First-principles data

| Compound | Space group | System | Functional | Remark | Result | expt. |
|---|---|---|---|---|---|---|
| Ge3Si3N8 | R3 | -3.6% uniaxial strain along [0001], other dimensions held | MACE-MPA-0 (machine-learned potential) | - | strain-induced change in total energy 19.76 meV per atom; uniaxial normal stress (compression negative) -16.89 GPa | - |
| CSi<sub>7</sub> | Cm | - | Tersoff (force field) | - | volume per atom 17.1 Å³/atom | - |
| SnPdAg<sub>2</sub> | Pm | - | revPBE | - | average DOS within approximately ±0.2 eV of the Fermi level 0.355 states/eV per atom | - |
| Be2ZnCd3S6 | P1 | - | HSE06@PBE | - | calculated minimum direct band gap 3.047 eV | - |
| BiTeCl | P63mc | +0.75% uniaxial strain along [0001] | r2SCAN+SOC | - | electron effective mass 0.49 m0 | BiTeCl (P63mc): electron mass 0.191 m_e (doped, in the basal plane, Shubnikov-de Haas oscillations) |
| ordered Cd<sub>0.5</sub>Zn<sub>0.5</sub>Te | I-42d | - | DFT (PBE) | - | relative energy vs. the P-4m2 polymorph -8.02 meV per atom | - |
| NaSbSe<sub>2</sub> | P2/c | - | HSE06@PBE | - | calculated minimum direct band gap 1.280 eV | NaSbSe2 (Fm-3m): band gap 1.3 eV (298 K, approximate) |
| Al<sub>2</sub>B<sub>3</sub>N<sub>3</sub>P<sub>2</sub> | Cm | at p = 20 GPa | r2SCAN meta-GGA | doubtful | electron effective mass 0.59 m0 | - |